Calculated properties

Mn2Ru(CN)6 [P-31m] by r²SCAN -> calculated energy band gap 3.1 eV
MnGeO [Imm2], at 300 K by r²SCAN -> median group velocity vg of the heat carriers in the most thermally resistive direction 1.9 km/s, median phonon lifetime (heat-carrying modes, minimum-κ direction) 10 ps
Ag2ZnSiO4 [I-4] by r²SCAN -> elastic modulus c11 146 GPa, elastic modulus c12 123 GPa, elastic modulus c13 106 GPa, elastic modulus c33 124 GPa, elastic modulus c44 9.7 GPa, elastic modulus c66 29.7 GPa
Ag3Ni2F7 [I4/mmm] by r²SCAN+U (remark: has imaginary modes; without LO-TO splitting) -> highest phonon wavenumber at q = 0 (without LO–TO splitting) 511 1/cm
Nb3Rh [Pm-3n] by r²SCAN -> highest lattice vibrational frequency 299 1/cm, phonon band centre 165 1/cm, Debye temperature from the mean lattice vibrational frequency 316 K, largest gap in the phonon spectrum 0 1/cm, vibrational zero-point energy 30.6 meV atom⁻¹, constant-volume specific heat capacity at 298 K 0.247 J g⁻¹ K⁻¹
CaPdF4 [I4/mcm], n-type conduction by r²SCAN + SOC (remark: The undoped crystal's own electrons and holes change the coefficient by 10 μV/K or more up to 10¹⁸ per cm³ at 900 K, and the second set's often at heavier doping and lower temperature too. Those values hang on the gap, and on giving electrons and holes the same relaxation time. r2SCAN usually makes a gap too narrow. HSE06 gives these bands a gap of 3.42 eV) -> maximum power factor divided by relaxation time at 300 K 15 ×10¹⁰ W/(m K² s), maximum power factor divided by relaxation time at 600 K 30 ×10¹⁰ W/(m K² s), maximum power factor divided by relaxation time at 900 K 34 ×10¹⁰ W/(m K² s)
Nd4MnOSe6 [P6_3mc] by r²SCAN (remark: without LO-TO splitting) -> highest phonon wavenumber at q = 0 (without LO–TO splitting) 384 1/cm
Gd2S3-type Y2O3 [Pnma] by r²SCAN (remark: without LO-TO splitting) -> highest phonon wavenumber at q = 0 (without LO–TO splitting) 598 1/cm; vs expt.: Y2O3 (Ia-3): highest zone-centre phonon = 592 cm⁻¹ (powder, Raman)
ScTeS [Cmcm] by PBEsol + SOC -> superconducting Tc (mu* = 0.10) 0.00 K, superconducting Tc (mu* = 0.16) 0.00 K
Hf2Ni2GaBi [I-42d] by HSE06 + SOC -> undoped electrical conductivity over relaxation time at 300 K 0.00067 ×10¹⁸ per Ω m s, undoped electrical conductivity over relaxation time at 600 K 0.13 ×10¹⁸ per Ω m s, undoped electrical conductivity over relaxation time at 900 K 1.0 ×10¹⁸ per Ω m s
Li6UO6 [R-3m], at 300 K by r²SCAN -> κph ∥ a 11 W/mK, κ_lat (b axis) 11 W/mK, lattice thermal conductivity along the c axis 11 W/mK
Fr3V2Br9 [P6_3/mmc] by r²SCAN+U+rVV10 -> root-mean-square displacement of Fr along one axis at 0 K 0.044 angstrom, root-mean-square displacement of V along one axis at 0 K 0.048 angstrom, root-mean-square displacement of Br along one axis at 0 K 0.052 angstrom